Task: estimate the SCAN0 result for Ca₂ZnNSb (#11) (+1% biaxial strain in the (100) plane).
Answer: calculated smallest direct gap 2.288 eV

Q: What does EAM (force field) give for intermetallic Mo₄W₅ (#12) (-3% biaxial strain in the (001) plane, other dimensions held)?
A: The energy relative to the unstrained cell is 63.69 meV/atom and the mean in-plane stress, positive in tension is -22.70 GPa.

Q: What does HSE12s give for ZrS2 (P63mc)?
A: The electron effective mass is 0.67 electron masses.

Q: What does LDA give for CaPtGe2 (R-3m) (on the lattice of BaPtGe2)?
A: The density of states within about 0.2 eV of the Fermi level is 0.323 states/eV per atom and the mean Fermi velocity is 7.084 10⁵ m/s.

Task: estimate the r²SCAN result for La2CuP2O (C2/m) (-1.5% biaxial strain in the (001) plane, other dimensions held).
Answer: density of states within about 0.4 eV of the Fermi level 0.102 states/eV per atom, energy relative to the unstrained cell 7.712 meV/atom and mean in-plane stress, positive in tension -4.068 GPa

Q: What does PET-OMAD-S (machine-learned potential) give for intermetallic V₃W₄ (#148)?
A: The bulk modulus is 244 GPa.

Task: estimate the SevenNet-l3i5 (machine-learned potential) result for the cesium yttrium fluoride CsY₂F₇ (#65).
Answer: lowest optical phonon at the zone centre (negative if imaginary) 49.74 cm⁻¹

Q: What does TPSS give for intermetallic VRh₃ (#221) (+0.8% biaxial strain in the (111) plane)?
A: The volume is 13.6 Å³ per atom.
Experimentally, unstrained VRh3 (Pm-3m) has a volume of 13.66 Å³/atom (diffraction).